DFT results

Ga2Al2N3As (Cm), +1% biaxial strain in the (010) plane
functional: PET-MAD-S 1.6 (machine-learned potential)
volume per atom: 13 Å3/atom

Ni3Au (R-3m)
functional: EAM (force field)
volume per atom: 13 Å3/atom

fluorite-type SiO2 (Fm-3m)
functional: non-SCC DFTB (tight binding)
volume per atom: 7 Å3/atom
expt.: SiO2 (P3221): volume 12.58 Å³/atom (298 K, diffraction)

Fe$_2$Co$_2$PtNi$_3$ (Pmm2, no. 25)
functional: EAM (force field)
volume per atom: 11 Å3/atom

K$_2$TaNbO$_6$ (P4/mmm, no. 123), +4.5% uniaxial deformation along [100]
functional: LDA
volume per atom: 13 Å3/atom

Zr$_3$MnNi$_2$Si$_6$ (Immm, no. 71)
functional: PBE
volume per atom: 14 Å3/atom

LiCuO$_2$ (C2/m, no. 12), pressure: 10 GPa
functional: PET-OMAD-S+D3(BJ) (machine-learned potential)
volume per atom: 8 Å3/atom

Co2CuAl2 (P3m1)
functional: PBE
volume per atom: 13 Å3/atom

ZrTi$_3$Si$_2$Ge$_2$ (Pm, no. 6)
functional: revPBE
volume per atom: 17 Å3/atom

SnC (P63mc)
functional: LDA
volume per atom: 16 Å3/atom

ordered Sn$_{0.75}$Si$_{0.25}$S$_2$ (Immm, no. 71)
functional: MACE-MPA-0 (machine-learned potential)
volume per atom: 23 Å3/atom

RbFeTi$_3$O$_8$ (Cm, no. 8)
functional: PBE+U
volume per atom: 12 Å3/atom

GaI$_3$O$_9$ (P6$_3$, no. 173), under biaxial strain of +1.2% in the (0001) plane
functional: PBE
volume per atom: 16 Å3/atom
expt.: unstrained GaI3O9 (P63): volume 14.56 Å³/atom (290 K, diffraction)

Mn2P (P-62m), spins ferromagnetic
functional: AM05
volume per atom: 11 Å3/atom
expt.: Mn2P (P-62m): volume 12.26 Å³/atom (diffraction)

ZrTi5C2N2 (C2)
functional: PBEsol
volume per atom: 12 Å3/atom

Ti$_7$Cu$_3$Al$_4$ (P4mm, no. 99), under biaxial strain of -3% in the (001) plane
functional: EAM (force field)
volume per atom: 16 Å3/atom

PdNi$_3$Ge$_4$ (Pm, no. 6), under biaxial strain of -1.6% in the (010) plane
functional: PET-OMat-S (machine-learned potential)
volume per atom: 14 Å3/atom

PdAu3Sn (P3m1), -2.25% biaxial strain in the (0001) plane
functional: PET-OMAD-S (machine-learned potential)
volume per atom: 19 Å3/atom

CsKPdBr4 (Pmmm)
functional: PET-OMat-S (machine-learned potential)
volume per atom: 41 Å3/atom

Al$_2$BiPO$_8$ (P222, no. 16)
functional: SevenNet-l3i5+D3(BJ) (machine-learned potential)
volume per atom: 15 Å3/atom

wurtzite gallium(III) antimonide
functional: PBE+D3(BJ)
volume per atom: 29 Å3/atom

PdPtS2 (R3m)
functional: optB88-vdW
volume per atom: 18 Å3/atom

stannic sulfide (I-42d, no. 122), under biaxial strain of -4.5% in the (100) plane
functional: LDA
volume per atom: 24 Å3/atom

platinum diarsenide (P-3m1, no. 164), P31m starting geometry
functional: PBE+D3(BJ)
volume per atom: 18 Å3/atom
expt.: PtAs2 (Pa-3): volume 17.71 Å³/atom (diffraction)